Simulation summary

GGA-PBEsol predicts that A15 Nb3Sn (space group Pm-3n) has a density of 9.094 g/cm³, a mean distance to the nearest neighbour of 2.705 Å, a lattice constant a of 5.255 Å and a mean distance from the Sn site to its 12 nearest neighbours of 2.938 Å. As measured, it has a density of 8.95 g/cm³ (Cr3Si type) and a = 5.291 Å (beta-W type, constant across 50-90 at.% Nb samples).
GGA-PBEsol predicts that NiMo (space group Pm-3m) has a density of 9.922 g/cm³, a mean distance to the nearest neighbour of 2.562 Å, a lattice constant a of 2.958 Å and a mean distance from the Ni site to its 8 nearest neighbours of 2.562 Å.
GGA-PBEsol gives HfPd2Si2 (space group I4/mmm) a density of 9.664 g/cm³, a mean distance to the nearest neighbour of 2.456 Å, a lattice constant a of 3.885 Å, a lattice constant c of 10.19 Å and a mean distance from the Pd site to its 4 nearest neighbours of 2.408 Å.
GGA-PBEsol predicts that NbVC2 (space group P-6m2) has a density of 5.938 g/cm³, a mean distance to the nearest neighbour of 2.066 Å, a lattice constant a of 3.578 Å, a lattice constant c of 4.233 Å and a mean distance from the V site to its 4 nearest neighbours of 2.079 Å.
GGA-PBEsol predicts that 3C-SiC (space group F-43m) (+2% uniaxial deformation along [110]) has a density of 3.161 g/cm³, a mean distance to the nearest neighbour of 1.891 Å, a shortest distance from Si to its first shell of neighbours of 1.891 Å, a longest distance from Si to its first shell of neighbours of 1.906 Å and a mean transverse strain of -0.326 %. When unstrained SiC (3C, F-43m) is measured, the density is 3.21 g/cm³.
GGA-PBEsol predicts that ZB GaAs (under biaxial strain of -2% in the (001) plane) has a density of 5.410 g/cm³, a mean distance to the nearest neighbour of 2.435 Å, a shortest distance from Ga to its first shell of neighbours of 2.435 Å, a longest distance from Ga to its first shell of neighbours of 2.435 Å and a strain normal to the (001) plane of 1.793 %. As measured, unstrained GaAs (F-43m) has a density of 5.31 g/cm³ (crystalline).
GGA-PBEsol predicts that cubic AlAs (-0.8% uniaxial deformation along [001]) has a density of 3.701 g/cm³, a mean distance to the nearest neighbour of 2.458 Å, a shortest distance from As to its first shell of neighbours of 2.458 Å, a longest distance from As to its first shell of neighbours of 2.458 Å and a mean transverse strain of 0.271 %. When unstrained AlAs (zincblende, F-43m) is measured, the density is 3.7 g/cm³ (298 K).
GGA-PBEsol gives Mg4Ag4Sb3As (space group P-43m) a density of 6.122 g/cm³, a mean distance to the nearest neighbour of 2.754 Å, a lattice constant a of 6.405 Å, a mean distance from Sb to its 4 nearest neighbours of 2.794 Å and a mean distance from As to its 4 nearest neighbours of 2.713 Å.
GGA-PBEsol gives WRuN (space group R3m) a density of 14.47 g/cm³, a mean distance to the nearest neighbour of 2.136 Å, a lattice constant a of 2.863 Å, a lattice constant c of 14.49 Å and a mean distance from the Ru site to its 3 nearest neighbours of 2.233 Å.
GGA-PBEsol predicts that YLu2B6 (space group R-3m) has a density of 8.277 g/cm³, a mean distance to the nearest neighbour of 2.116 Å, a lattice constant a of 5.606 Å, a lattice constant c of 11.14 Å, a mean distance from Y to its 12 nearest neighbours of 2.638 Å and a mean distance from Lu to its 12 nearest neighbours of 2.632 Å.
GGA-PBEsol gives IrCu (space group P4/mmm) a density of 16.44 g/cm³, a mean distance to the nearest neighbour of 2.625 Å, a lattice constant a of 2.651 Å, a lattice constant c of 3.674 Å and a mean distance from the Ir site to its 12 nearest neighbours of 2.634 Å.
r²SCAN gives CaBr2 (space group Fm-3m) a density of 3.655 g/cm³, a mean distance to the nearest neighbour of 3.090 Å, a lattice constant a of 7.135 Å and a mean distance from the Br site to its 4 nearest neighbours of 3.090 Å. Experimentally, CaBr2 (Pnnm) has a density of 3.35 g/cm³ (298 K).
GGA-PBEsol gives B2 ScMg (space group Pm-3m) a density of 2.543 g/cm³, a mean distance to the nearest neighbour of 3.086 Å, a lattice constant a of 3.563 Å and a mean distance from the Mg site to its 8 nearest neighbours of 3.086 Å. Experimentally, it has a = 3.597 Å (experiment quoted from Pearson's Handbook).
GGA-PBEsol predicts that HfWN (space group P3m1) has a density of 15.55 g/cm³, a mean distance to the nearest neighbour of 2.150 Å, a lattice constant a of 3.111 Å, a lattice constant c of 4.794 Å and a mean distance from the W site to its 3 nearest neighbours of 2.125 Å.
GGA-PBEsol predicts that Pt6ZnSn (space group Fm-3m) has a density of 18.35 g/cm³, a mean distance to the nearest neighbour of 2.788 Å, a lattice constant a of 7.886 Å, a mean distance from Sn to its 12 nearest neighbours of 2.788 Å and a mean distance from Zn to its 12 nearest neighbours of 2.788 Å.
GGA-PBEsol gives hexagonal Li3Sb (space group P63/mmc) a density of 3.071 g/cm³, a mean distance to the nearest neighbour of 2.681 Å, a lattice constant a of 4.643 Å, a lattice constant c of 8.258 Å and a mean distance from the Li site to its first shell of neighbours of 2.942 Å. Measurements on Li3Sb (P63/mmc) find a density of 2.96 g/cm³ (hexagonal, calculated density) and a = 4.708, c = 8.326 Å (D0_18).
r²SCAN gives Zr2NbCN2 (space group P-3m1) a density of 7.334 g/cm³, a mean distance to the nearest neighbour of 2.272 Å, a lattice constant a of 3.237 Å, a lattice constant c of 7.871 Å and a mean distance from the Nb site to its 6 nearest neighbours of 2.239 Å.
GGA-PBEsol gives fluorite CdF2 (space group Fm-3m) (-1.6% biaxial strain in the (001) plane) a density of 6.492 g/cm³, a mean distance to the nearest neighbour of 2.321 Å, a shortest distance from Cd to its first shell of neighbours of 2.321 Å, a longest distance from Cd to its first shell of neighbours of 2.321 Å and a strain normal to the (001) plane of 1.323 %. Experiment gives unstrained CdF2 (Fm-3m) a density of 6.33 g/cm³ (298 K).
GGA-PBEsol gives WIr2Cu (space group P4/mmm) a density of 18.98 g/cm³, a mean distance to the nearest neighbour of 2.644 Å, a lattice constant a of 2.770 Å, a lattice constant c of 7.203 Å and a mean distance from the Cu site to its 12 nearest neighbours of 2.675 Å.
GGA-PBEsol predicts that Hf3Ge (space group Pm-3n) has a density of 13.02 g/cm³, a mean distance to the nearest neighbour of 2.766 Å, a lattice constant a of 5.373 Å and a mean distance from the Hf site to its 14 nearest neighbours of 3.122 Å.
GGA-PBEsol predicts that Sr2AsBr (space group R-3m) has a density of 4.274 g/cm³, a mean distance to the nearest neighbour of 3.111 Å, a lattice constant a of 4.502 Å, a lattice constant c of 21.91 Å and a mean distance from the As site to its 6 nearest neighbours of 3.038 Å.
GGA-PBEsol predicts that B1 ZnS has a density of 5.131 g/cm³, a mean distance to the nearest neighbour of 2.508 Å, a lattice constant a of 5.015 Å and a shortest distance from Zn to another atom of 2.508 Å. Experiment gives ZnS (phase not stated) a density of 4.04 g/cm³.
GGA-PBEsol gives BAl2P2As (space group I-4m2) a density of 3.109 g/cm³, a mean distance to the nearest neighbour of 2.229 Å, a lattice constant a of 3.642 Å, a lattice constant c of 16.24 Å and a mean distance from the B site to its 4 nearest neighbours of 2.106 Å.
GGA-PBEsol predicts that CaNi2Ge2 (space group I4/mmm) has a density of 6.241 g/cm³, a mean distance to the nearest neighbour of 2.494 Å, a lattice constant a of 4.035 Å, a lattice constant c of 9.895 Å and a mean distance from the Ge site to its 5 nearest neighbours of 2.387 Å.